Simulation summary

RPBE predicts that rutile MnF2 (space group P42/mnm) has a formation energy per atom of -2.35 eV per atom. Measurements on it find a formation enthalpy of -189 kcal/mol (single crystal, 298 K).
vdW-DF3-opt2 predicts that triclinic CuWO4 (space group P-1) has a computed band gap of 0.37 eV. Experimentally, it has a band gap of 2.3 eV (triclinic, wolframite-related, 300 K, optical absorption).
QSGW with the vertex predicts that NaInSe2 (sodium indium selenide) (space group R-3m) (r2SCAN-optimized structure) has a computed direct gap E_g^dir of 2.59 eV.
PET-OMat (a learned potential that was trained on PBE), at its own relaxed structure and not DFT's gives GaBr3 (gallium bromide) (space group P2_1/c) a V/N of 43.1 Å^3/atom. When it is measured, the volume is 32.76 Å³/atom (diffraction).
r²SCAN+D4 gives chalcostibite CuSbS2 (space group Pnma) an ω_max(Γ) with LO-TO splitting of 349 cm-1.
B3LYP gives cubic RbBH4 (space group F-43m) a rigidity modulus μ of the isotropic aggregate of 6.81 GPa, a polycrystalline Young's modulus E of 17.1 GPa, a ν (polycrystalline) of 0.252, an elastic constant C11 of 25.1 GPa, an elastic constant C12 of 4.7 GPa and an elastic constant C13 of 4.7 GPa.
vdW-DF-cx predicts that MgAl2O4 spinel (space group Fd-3m) has a computed direct gap E_g^dir of 5.34 eV.
DD-r²SCANH with spin-orbit coupling gives PtSe2 (platinum selenide) (space group P-3m1) (r2SCAN-optimized structure) a computed direct gap E_g^dir of 1.12 eV.
r²SCAN with its own U and V gives Bi2Fe4O9 (space group Pbam) (on the r2SCAN+U structure) a Fe spin magnetic moment m_s of 4.01 μ_B. Measurements on it find an ordered moment of 3.73 μB (single crystal, for Fe, 15 K, single-crystal neutron diffraction).
B3LYP predicts that cerussite (PbCO3) has a computed band gap of 5.30 eV. When PbCO3 (Pnma) is measured, the band gap is 4.4 eV.
BEEF-vdW gives Os2Si3 (space group Pbcn) a lattice parameter along the a axis of 11.226 angstrom, a unit-cell edge length b of 9.022 angstrom and a unit-cell edge length c of 5.620 angstrom. When it is measured, a = 11.094, b = 8.927, c = 5.551 Å (diffraction, on the paper's own axes).
PBE0 gives MAX-phase AlTi2N an elastic constant C33 of 324 GPa, an elastic constant C44 of 138 GPa and an elastic constant C66 of 144 GPa.